DFT results

Formula  Space group  Case  Method  Remark  Mean atomic volume [A^3/atom]  observed
HfNb<sub>2</sub>Cr<sub>2</sub>N<sub>5</sub>  Imm2, #44  -  DFT-PBEsol  -  10  -
Sn5GeSi4  Cm  -  DFT (r2SCAN)  -  27  -
Ge<sub>2</sub>SeTe  Cm, #8  -  DFT (r2SCAN)  -  26  -
ordered MgSe0.25S0.25Te0.5  Aem2  -  DFT-PBEsol  -  28  -
InAl<sub>3</sub>AsSb<sub>3</sub>  P3m1, #156  -  DFT (r2SCAN)  -  29  -
Co<sub>5</sub>Al<sub>4</sub>Sn  P4/mmm, #123  -  hybrid DFT (HSE06)  doubtful: the cells may be in different spin or electronic states, so their differences needn't come from the stated change  12  -
CaLa<sub>2</sub>GeO<sub>6</sub>  R-3, #148  -  N12  -  13  -
chalcopyrite magnesium germanium phosphide  -  -  DFT-PBEsol  -  22  -
BaPtN  P4<sub>2</sub>/mmc, #131  -  DFT-PBEsol  -  20  -
HgSnZnSe<sub>3</sub>  P3m1, #156  -  DFT (r2SCAN)  -  23  -
Ga<sub>3</sub>AlSe<sub>2</sub>S<sub>2</sub>  P3m1, #156  +2.4% uniaxial strain along [1-100]  r2SCAN+D3(BJ)  -  23  -
Nb<sub>2</sub>MoRu  P4/mmm, #123  -  DFT (r2SCAN)  -  16  -
rock-salt indium monotelluride  -  +2% uniaxial strain along [110]  hybrid DFT (HSE06)  -  30  unstrained InTe (Fm-3m): volume 29.22 Å³/atom (diffraction)
ScRhCoSi<sub>2</sub>  C2, #5  -1% uniaxial strain along [100]  DFT (r2SCAN)  -  14  -
intermetallic Cd4La3CePd8  R-3m, no. 166  -  DFT-PBEsol  -  21  -
MgMnCo<sub>2</sub>  R-3m, #166  -  DFT (r2SCAN)  doubtful  13  -
V<sub>5</sub>Ga<sub>4</sub>  I4/mmm, #139  -  DFT-PBEsol  -  14  -
Mg<sub>2</sub>Cd<sub>2</sub>TeSe<sub>3</sub>  Cm, #8  -  DFT-PBEsol  -  29  -
SrCaNI  P6<sub>3</sub>mc, #186  -  hybrid DFT (HSE06)  -  25  -
ThCr2Si2-type BaPd<sub>2</sub>As<sub>2</sub>  -  at 3 GPa  PET-OMat-S (machine-learned potential)  -  21  -
Pb<sub>3</sub>CdSe<sub>4</sub>  I4/mmm, #139  at 2 GPa  DFT (LDA)  -  25  -
BaSrPbF<sub>6</sub>  Imm2, #44  -2% uniaxial strain along [100]  DFT-PBEsol  -  17  -
Co<sub>6</sub>TiSi<sub>4</sub>  P-6m2, #187  -  DFT-PBEsol  -  11  -
Al<sub>4</sub>CN<sub>2</sub>Se  I-42m, #121  -  MS2  -  13  -
ZnAl2SnN4  P1  -  DFT-PBEsol  -  12  -
SnGe<sub>3</sub>Te<sub>4</sub>  Pmmm, #47  at 2 GPa  DFT (LDA)  -  26  -
In<sub>2</sub>Al<sub>3</sub>PAs<sub>4</sub>  Imm2, #44  +1% biaxial strain in the (001) plane  DFT-PBEsol  -  25  -
Ca2PtO4  Cmmm  -  BEEF-vdW  -  15  -
LiZrCoSi  P4<sub>2</sub>/mmc, #131  -  DFT (r2SCAN)  -  13  -
LuSc5SiSe3S2  Cm  -  PET-OMat-S (machine-learned potential)  -  20  -
VCoGe<sub>2</sub>  P4/nmm, #129  -1% biaxial strain in the (001) plane  DFT-PBEsol  -  13  -
PbSnTeSe  Pmm2, #25  -  hybrid DFT (HSE06)  -  32  -